CoFe in R-3m | DFT-PBEsol | lattice parameter along the a axis 2.493 Å | c 12.10 Å | density 8.780 g/cm³ | average nearest-neighbor distance 2.477 Å | shortest nearest-neighbor distance 2.477 Å; vs observed: CoFe (phase not stated): density 8.3 g/cm³ (Permendur, nominal 50% Co)
HfZr2N3 in P-3m1, Nb substituting for Zr (Nb_Zr), 1 in every 8 substituted | DFT-r2SCAN | lattice parameter along the a axis 3.215 Å | c 7.891 Å | average nearest-neighbor distance at the 6-coordinate dopant site 2.309 Å | volumetric strain based on volume per atom -0.902 %
InGa2AlO6 in R3, Ge substituting for Al (Ge_Al), 1 in every 4 substituted | DFT-PBE | lattice parameter along the a axis 5.167 Å | c 13.91 Å | average nearest-neighbor distance at the 6-coordinate dopant site 1.963 Å | volumetric strain based on volume per atom 2.039 %
diamond cubic Si in Fd-3m, P substituting for Si, 6.25% P | DFT-PBEsol | lattice parameter along the a axis 5.415 Å | average nearest-neighbor distance at the 4-coordinate dopant site 2.359 Å | volumetric strain based on volume per atom -1.407 %
TaWN2 in Pmm2, Ru substituting for Ta (Ru_Ta) (site 2 of 2), 1 in every 6 substituted | DFT-r2SCAN | lattice parameter along the a axis 2.870 Å | lattice constant b 8.682 Å | c 5.036 Å | average nearest-neighbor distance at the 6-coordinate dopant site 2.339 Å | volumetric strain based on volume per atom -0.073 %
WMoSe2Te2 in Cm | rev-vdW-DF2 | lattice parameter along the a axis 28.07 Å | lattice constant b 3.417 Å | c 5.900 Å | density 8.316 g/cm³ | average nearest-neighbor distance 2.605 Å | conventional unit-cell parameter β 102.1 deg
galena (PbS) in Fm-3m, Sb substituting for Pb, 1 in 16 | DFT-r2SCAN | lattice parameter along the a axis 5.981 Å | average nearest-neighbor distance at the 6-coordinate dopant site 2.920 Å | volumetric strain based on volume per atom 0.289 %
L12 HfRh3, Ta substituting for Hf (Ta_Hf), 1 in every 8 substituted | DFT-r2SCAN | lattice parameter along the a axis 3.907 Å | average nearest-neighbor distance at the 12-coordinate dopant site 2.735 Å | volumetric strain based on volume per atom -0.427 %
Al2CS in R3m, As substituting for S (As_S), doped with 14.3% arsenic | DFT-PBEsol | lattice parameter along the a axis 3.447 Å | c 18.16 Å | average nearest-neighbor distance at the 4-coordinate dopant site 2.390 Å | volumetric strain based on volume per atom 1.268 %
ordered Zr0.5Ti0.5Si2 in F222, W substituting for Ti (W_Ti), doped with 25% tungsten | DFT-r2SCAN | lattice parameter along the a axis 4.937 Å | lattice constant b 8.454 Å | c 8.735 Å | average nearest-neighbor distance at the 10-coordinate dopant site 2.743 Å | volumetric strain based on volume per atom -1.080 %
MgPb2 in P-6m2 | DFT-PBEsol | lattice parameter along the a axis 3.451 Å | c 15.91 Å | density 8.880 g/cm³ | average nearest-neighbor distance 3.252 Å | shortest nearest-neighbor distance 3.211 Å
indium bismuthide (InBi) in P4/nmm | DFT-PBE | lattice parameter along the a axis 4.961 Å | c 5.088 Å | density 8.588 g/cm³ | average nearest-neighbor distance 3.158 Å | shortest nearest-neighbor distance 3.158 Å; vs observed: a = 5.015 Å (tetragonal PbO (B10) type, X-ray diffraction)
In2GaAlO6 in P-6m2, Mg substituting for In (Mg_In), doped with 16.7% magnesium | DFT-PBEsol | lattice parameter along the a axis 3.279 Å | c 11.92 Å | average nearest-neighbor distance at the 6-coordinate dopant site 2.133 Å | volumetric strain based on volume per atom -1.361 %
aluminum arsenide (AlAs), Mg substituting for Al (Mg_Al), 1 in every 16 substituted | DFT-r2SCAN | lattice parameter along the a axis 5.695 Å | average nearest-neighbor distance at the 4-coordinate dopant site 2.566 Å | volumetric strain based on volume per atom 0.960 %
Sc2Sb2SeTe5 in Cm, Sn substituting for Sc (Sn_Sc) (next to 1 Sb, 1 Sc and 7 Te), 1 in every 6 substituted | DFT-PBEsol | lattice parameter along the a axis 14.53 Å | lattice constant b 3.999 Å | c 9.643 Å | average nearest-neighbor distance at the 9-coordinate dopant site 3.285 Å | volumetric strain based on volume per atom 3.657 %
ZrTaB4 in P6/mmm, W substituting for Zr (W_Zr), 1 in every 4 substituted | DFT-PBEsol | lattice parameter along the a axis 3.105 Å | c 6.711 Å | average nearest-neighbor distance at the 12-coordinate dopant site 2.475 Å | volumetric strain based on volume per atom -1.912 %
HfNbCN in R3m, O substituting for N (O_N), 1 in every 7 substituted | DFT-r2SCAN | lattice parameter along the a axis 3.185 Å | c 15.73 Å | average nearest-neighbor distance at the 6-coordinate dopant site 2.360 Å | volumetric strain based on volume per atom 0.398 %
ordered GaP0.6As0.4 in R3m | DFT-PBE | lattice parameter along the a axis 3.960 Å | c 48.51 Å | density 4.472 g/cm³ | average nearest-neighbor distance 2.403 Å | shortest nearest-neighbor distance 2.384 Å
Hf4AlN3 in P63/mmc, C substituting for N (site 1 of 2), 5.56% C | DFT-PBEsol | lattice parameter along the a axis 3.168 Å | c 24.62 Å | average nearest-neighbor distance at the 6-coordinate dopant site 2.224 Å | volumetric strain based on volume per atom 0.328 %
YRh2 in Fd-3m | DFT-r2SCAN | lattice parameter along the a axis 7.504 Å; vs observed: a = 7.488 Å (diffraction)
L12 Pt3Fe | DFT-PBEsol (remark: not the ground state) | lattice parameter along the a axis 3.854 Å; vs observed: a = 3.88 Å (L1_2)
Au2InGa2 in P63/mmc | DFT-r2SCAN | lattice parameter along the a axis 4.242 Å | c 12.97 Å | density 10.65 g/cm³ | average nearest-neighbor distance 2.664 Å | shortest nearest-neighbor distance 2.616 Å; vs observed: a = 4.21, c = 12.986 Å (single crystal, 293 K, single-crystal X-ray diffraction)
CuAu-type In0.5Ga0.5P, Mg substituting for In (Mg_In), 1 in every 8 substituted | DFT-PBE | lattice parameter along the a axis 4.024 Å | c 5.781 Å | average nearest-neighbor distance at the 4-coordinate dopant site 2.512 Å | volumetric strain based on volume per atom -0.564 %
rock-salt PbSe in Fm-3m, Sb substituting for Pb, 1 in 16 | DFT-PBEsol | lattice parameter along the a axis 6.091 Å | average nearest-neighbor distance at the 6-coordinate dopant site 2.936 Å | volumetric strain based on volume per atom -0.846 %